At the r²SCAN level, SbAsSe3 (R3m) shows a formation energy per atom of -0.2 eV/atom. According to r²SCAN, cubic LuScIr2 intermetallic (Fm-3m, no. 225) has a calculated density of 14.27 g cm⁻³, a formation energy with respect to competing phases of 22 meV/atom, a cohesion energy of 6.70 eV/atom and an electronic DOS g(EF) of 0.26 per eV per atom. According to r²SCAN, Li2Pd3Cu2 (P-3m1) has a 300 K resistivity of 8-nm-wide square nanowires calculated with the r²SCAN functional of 7.6 uOhm cm. According to rev-vdW-DF2, monoclinic KAsS2 (Pc, no. 7) has a cell volume per atom of 29 Å3/atom. According to isotropic Eliashberg theory in PBEsol, hexagonal CaZn5 intermetallic (P6/mmm, no. 191) has a superconducting critical temperature Tc from the isotropic Eliashberg equations of 0.3 K. According to r2SCAN+D4, monoclinic AuHgPS4 (C2, no. 5) has a theoretical electronic band gap of 1.6 eV. At the phonons alone in PBEsol, at 300 K level, tetragonal ordered Hf0.5Zr1.5Sb (P-4m2, no. 115) shows an electron MFP at room temperature of 6.1 nm. At the r2SCAN, from the Fermi surface level, tetragonal Ni3AcBaAs3O (P4/nmm, no. 129) shows a mean intraband plasma frequency of 3.94 eV. At the r2SCAN+rVV10 level, tetragonal CdGe2S4 (I-4, no. 82) shows a lowest optical phonon frequency at Γ of -38 cm⁻¹ and a highest optical phonon frequency for q → 0 including the nonanalytic term of 406 cm⁻¹. According to HSE, α-V2O5 has a theoretical electronic band gap of 3.4 eV. Experimentally, it has a band gap of 2.35 eV. According to PBEsol with the coupling to phonons, tetragonal CoPdBe2 intermetallic (P4/mmm, no. 123) has a Sommerfeld coefficient of 3.22 mJ/(mol K²). At the phonons alone in PBEsol, at 300 K level, hexagonal calcium rhodium zinc hydride (CaRhZnH) (P-6m2, no. 187) shows an electron MFP at room temperature of 18.9 nm. At the r²SCAN level, tetragonal zinc phosphide (ZnP2) (P4_32_12, no. 96) shows a formation energy per atom of -0.2 eV/atom. In experiments on ZnP2 (phase not stated), the formation enthalpy is -101.7 kJ/mol (298 K, relative to white phosphorus). At the r²SCAN level, NaLiAl2Te4 (I-4) shows a calculated density of 3.81 g cm⁻³, a formation energy with respect to competing phases of 15 meV/atom and a cohesion energy of 3.20 eV/atom. According to r²SCAN, tetragonal Li2MoGa4 intermetallic (I4/mmm, no. 139) has a magnetic moment of 0.0 μB per atom. According to r²SCAN, orthorhombic scandium iron phosphide (ScFeP) (Pnma, no. 62) has a maximum atomic magnetic moment μ_max of 2.44 μB, a saturation magnetization of 0.54 T, an absolute DOS spin polarization at EF of 69 % and an energy by which FM order is favored over the best competing order of 48 meV per magnetic atom. According to r2SCAN+rVV10, trigonal SnGe2Te3 (P3m1, no. 156) has a lowest optical phonon frequency at Γ of 52 cm⁻¹ and a highest optical phonon frequency for q → 0 including the nonanalytic term of 173 cm⁻¹. At the rev-vdW-DF2 level, (NO2)H3F4 (R3) shows a theoretical electronic band gap of 3.2 eV. At the r²SCAN level, Ba6CdSn3Nb2O18 (I4mm) (remark: or more) shows a maximum eigenvalue of the hole effective-mass tensor of 50 m_0. According to HSE, rhombohedral lithium magnesium nitride (Li7Mg4N5) (R-3m, no. 166) has a theoretical direct band gap of 0.78 eV. According to Boltzmann equation in r2SCAN, monoclinic scandium osmium chloride (Sc4OsCl4) (C2/c, no. 15) has a directionally averaged lattice thermal conductivity κL at room temperature from the r2SCAN phonon BTE of 2.75 W/(m K). According to the Wannier-Mott model (on r2SCAN's masses and permittivity), hexagonal CuRa2SbF2 (P6_3/mmc, no. 194) has an excitonic binding energy EB from the Mott–Wannier model of 0.055 eV and an exciton Bohr radius (Wannier-Mott model) of 20.3 Å. At the GGA-PBEsol level, hexagonal La(OH)3 (P63/m) shows a highest Γ-point phonon frequency without LO–TO splitting of 3651 cm⁻¹. In experiments on La(OH)3 (P63/m), the highest zone-centre phonon is 3616 cm⁻¹ (hexagonal, powder, FT-IR). According to r²SCAN, monoclinic TlSbS2 (C2/c, no. 15) has an electron band mass of 0.38 m_0.